Compound	Space group	Case	Functional	Calculated smallest direct gap [eV]	observed
hafnia (HfO$_{2}$)	Pca2$_{1}$, orthorhombic	(110) slab, 3.6 Å slab	DFT (r2SCAN)	4.807	bulk HfO2 (monoclinic, P21/c): smallest direct gap 5.61 eV (powder, 300 K, diffuse reflectance)